Calculations on the (001) surface plane of galena (PbS) (thickness t = 9.0 Å) with PBEsol yield a calculated band gap of 0.93 eV. In experiments on bulk PbS (Fm-3m), the band gap is 0.39 eV (300 K).
With PBE, we obtain for the PbTaS2(11-20) surface [P63/mmc, No. 194] (thickness t = 6.8 Å) a work function of 4.08 eV.
Calculations on the alpha-BiLi(110) surface (thickness t = 4.7 Å) with PBEsol yield a mean distance to the nearest neighbour of 2.920 Å, a distance between the film's outermost nuclei of 2.067 Å and a shortest distance between two atoms of 2.920 Å.
Calculations on the SnSi2(100) surface [I4/mmm, No. 139] (thickness t = 6.7 Å) with PBEsol yield a work function of 4.15 eV.
Calculations on molybdenum-site niobium in MoW2S6 [P1, No. 1] (1/4 substitution) with PBE+D3(BJ) yield a substitution energy of -0.64 eV.
Calculations on the GaSc2N3(010) surface [Immm, No. 71] (thickness t = 8.9 Å) with PBE yield an ionization energy of 4.11 eV.
With PBEsol, we obtain for the body-centered cubic Au(110) surface (thickness t = 7.0 Å) (remark: doubtful: it includes the strain energy of another functional's geometry) a surface energy of 1.13 J/m2. Measurements on Au (Fm-3m) find a mean surface energy of 1.41 J/m² (near melting point).
Calculations on the Co2PdSi6(10-11) surface [P-3m1, No. 164] (thickness t = 12.4 Å) with LDA yield a calculated band gap of 0.00 eV.
Calculations on the wurtzite AlN(10-10) surface [P63mc, No. 186] (thickness t = 10.8 Å) with SevenNet-l3i5+D3(BJ) (machine-learned potential) yield a surface energy of 2.60 J/m2.
Calculations on ordered K0.5Li0.5 [Pm-3m, No. 221] with PBE+rVV10L yield a density of states within about 0.4 eV of the Fermi level of 0.646 states/eV per atom, a Drude plasma energy (mean over directions) of 4.248 eV and a resistivity times mean free path, ρλ (mean over directions) of 19.24 10⁻¹⁶ Ω m².
Calculations on the (10-10) surface of Ti2Ga [P63/mmc] (11.6 Å film) with PBE yield a work function of 3.85 eV.
Calculations on the PtRhO4(010) surface [Cmmm, No. 65] (thickness t = 6.4 Å) with WC yield a work function of 6.74 eV.
With r2SCAN, we obtain for chalcopyrite GaCuTe2 [I-42d, No. 122] a lattice constant a of 6.032 Å, a lattice constant c of 12.02 Å, a density of 5.900 g/cm³, a mean distance to the nearest neighbour of 2.590 Å and a shortest distance between two atoms of 2.570 Å. Experimentally, it has a = 6.013, c = 11.93 Å (chalcopyrite, 298 K) and a density of 5.99 g/cm³ (chalcopyrite).
With RPBE, we obtain for ordered ZnSe0.75S0.25 [P-43m, No. 215] an energy of mixing from ZnS and ZnSe in the F-43m structure of 7.202 meV/atom.
Calculations on a neutral missing silicon atom in ordered Ta0.75Nb0.25SiC2 [I-4m2, No. 119] (32-atom supercell) with PBEsol yield a density of states within about 0.4 eV of the Fermi level of 0.361 states/eV per atom.
With RPBE, we obtain for aluminum-site cadmium (next to 1 Al and 3 S) in a sheet of ordered AlSe0.5S0.5 (12.5% Cd-doped) a net spin moment of the cell of 0.930 μB and a largest spin moment on one atom of 0.079 μB.
Calculations on TaWMo2 [Fm-3m] with PET-OMAD-S (machine-learned potential) (remark: without LO-TO splitting) yield a highest zone-center phonon frequency of 232 cm-1.
With PBE+D3(BJ), we obtain for bismuth-site arsenic in β-PdBi2 (-1.2% (001) epitaxial strain, dopant fraction 1/18) a density of states within about 0.4 eV of the Fermi level of 0.390 states/eV per atom.
Calculations on RuAsN [Pmn21, No. 31] with PBEsol (remark: doubtful) yield a density of states within about 0.2 eV of the Fermi level of 0.108 states/eV per atom.
With PBEsol, we obtain for the (110) surface of SnGeSb2 [I-42d] (5.7 Å film) a surface energy of 0.26 J/m2.
Calculations on SnGeSi4O12 [C2] with PBEsol yield a formation energy of -2.39 eV/atom.
With r2SCAN+D3(BJ), we obtain for an atomically thin sheet of WSSe [Cm, No. 8] (1-layer-thick film) a hole mass (harmonic mean over directions) of 0.409 m_e.
Calculations on neutral boron in an interstitial position in SnInAg9Sb [P4mm, No. 99] (24-atom supercell) with PBE yield a density of states within about 0.4 eV of the Fermi level of 0.290 states/eV per atom.
With HSE06@PBE, we obtain for alpha-GeSe a calculated smallest direct gap of 1.419 eV. Experiment gives it a smallest direct gap of 1.15 eV (single crystal, room-temperature absorption).
Calculations on the CdSnSeTe(11-20) surface [R3m, No. 160] (thickness t = 4.3 Å) with PET-MAD-S 1.6 (machine-learned potential) yield a surface energy of 0.14 J/m2.
With PBE, we obtain for Ge2N2O [Cmc21] a volume of 14.3 Å³/atom. In experiments on it, the volume is 13.68 Å³/atom (diffraction).
Calculations on the rock-salt TiN(110) surface (thickness t = 6.0 Å) with WC yield a calculated band gap of 0.00 eV. When bulk TiN (rock-salt (B1), Fm-3m) is measured, the band gap is 0 eV (a metal, no gap).
With LDA, we obtain for In substituting for Ge (next to 3 Se) in a sheet of Ge3SSeTe (1 in 12) (remark: doubtful) a work function of 5.92 eV.
With LDA, we obtain for the (110) surface of Ti2CN [P4/mmm] (6.4 Å film) (remark: doubtful: it includes the strain energy of another functional's geometry) a surface energy of 1.96 J/m2.
Calculations on La8O4SeS7 [P1, No. 1] with PBEsol yield a density of 5.541 g/cm³, a mean distance to the nearest neighbour of 2.581 Å, a lattice constant a of 7.114 Å, a lattice constant b of 7.264 Å, a lattice constant c of 8.651 Å and a mean distance from Se to its 4 nearest neighbours of 2.979 Å.
With PBE, we obtain for a neutral missing arsenic atom (next to 4 Ga) in ordered In0.25Ga0.75As0.5Sb0.5 [P3m1, No. 156] (biaxially strained by +1.6% in the (0001) plane, cell of 32 atoms) (remark: doubtful) a net spin moment of the cell of 0.270 μB and a largest spin moment on one atom of 0.018 μB.
Calculations on a neutral gallium-on-aluminum antisite (site 2 of 3) in ordered Ga0.5Al1.5O3 [R3, No. 146] (40-site supercell, all Δμ = 0 relative to the elemental phases) with PBEsol yield a formation energy of 3.05 eV.